Task: estimate the r2SCAN+rVV10 with HSE06 band edges result for SrMoO4 (001) covered by K (100) (remark: this method failed a lab check: a barrier's change between two metals on one substrate).
Answer: barrier height Φ_Bn 0.358 eV and barrier height Φ_Bp 4.82 eV

Task: estimate the r2SCAN meta-GGA result for SrHfO3 (Pnma).
Answer: theoretical E_g 4.78 eV
Experiment gives SrHfO3 (Pnma) a band gap of 6.1 eV (film, spectroscopic ellipsometry).

Q: What does r2SCAN+rVV10 give for Fm-3m Al(100) on Ia-3 Gd2O3(110), fit 2?
A: The minimum distance across the interface d_min is 1.78 angstrom and the interface dipole (ID) is 3.00 eV.

Task: estimate the r2SCAN+rVV10 with HSE06 band edges result for F-43m ZnTe(110) on F-43m TiNiSn(110).
Answer: valence band discontinuity ΔE_v (positive if higher in ZnTe) -0.813 eV and conduction band discontinuity ΔE_c (positive if higher in ZnTe) 0.625 eV